Calculated properties

[DFT-PBEsol] Pb6Zn2S3Se5 in Pm, on the lattice of Pb6Cd2S3Se5: me* = 0.24 mₑ
[DFT-PBEsol] SrZrO3 in Pnma: bulk modulus B0 = 158 GPa [observed: bulk modulus 157 GPa (powder, quoted from McKnight et al. and Knight and Bull)]
[DFT-PBEsol] monoclinic PtNi₃Ge₂Si₂ in Pm, under biaxial strain of +4.5% in the (001) plane, other dimensions fixed: average nearest-neighbor distance = 2.374 Å, shortest center-to-vertex distance in the Si coordination polyhedron = 2.284 Å, maximum distance from Si to its first-shell neighbors = 2.913 Å
[DFT-PBE] cubic ordered Al₀.₇₅Ga₀.₂₅Sb in P4̄3m, (001)-plane biaxial strain: +1%: elastic strain energy = 1.494 meV per atom, mean in-plane stress σ∥ (positive = tensile) = 0.775 GPa
[DFT-PBEsol] monoclinic Ta₂TiVC₄ in P2/m, under biaxial strain of +2% in the (010) plane, other dimensions fixed: average nearest-neighbor distance = 2.180 Å, shortest center-to-vertex distance in the Ta coordination polyhedron = 2.206 Å, maximum distance from Ta to its first-shell neighbors = 2.237 Å
[revPBE] monoclinic ordered Mg₀.₂₅Zn₀.₇₅S₀.₇₅Se₀.₂₅ in Pm: me* = 0.18 mₑ
[DFT-PBEsol] tetragonal Cd₇S₅Se₂ in I4̄m2, applied [001]–[110] shear of +3.38%: me* = 0.09 mₑ
[DFT-PBE] pyrite-type HAlO₂, +2.4% [001] uniaxial strain: harmonic mean of the directional hole effective masses = 1.089 mₑ